Simulation summary

[PET-MAD-S 1.6 (machine-learned potential)] Ga₄AlP₂As₃ (Imm2, no. 44): compression modulus = 69 GPa
[r2SCAN+D3(BJ)] HfS2 (P-3m1), on the lattice of HfSe2: compression modulus = 17 GPa [observed: unstrained HfS2 (P-3m1): bulk modulus = 31.9 GPa]
[AM05] LiCoO₂ (LCO) (P6₃/mmc, no. 194): compression modulus = 161 GPa [observed: LiCoO2 (layered rhombohedral (O3), R-3m): bulk modulus = 141 GPa (powder, 300 K, high-pressure synchrotron XRD)]
[HSE06 hybrid DFT] MnFePt₃Ni₃ (C2/m, no. 12): compression modulus = 167 GPa
[rVV10] Ba₃BiAs₄ (Immm, no. 71): compression modulus = 39 GPa
[r2SCAN meta-GGA] NiIr₇ (I4/mmm, no. 139), with the lattice vectors of NiCu₇: compression modulus = 880 GPa
[rigid-ion Morse (force field)] Mg₄Zn₃O₇ (R-3m, no. 166): compression modulus = 177 GPa
[PET-OMAD-S (machine-learned potential)] GaAl₄N₂P₃ (I-4m2, no. 119): compression modulus = 112 GPa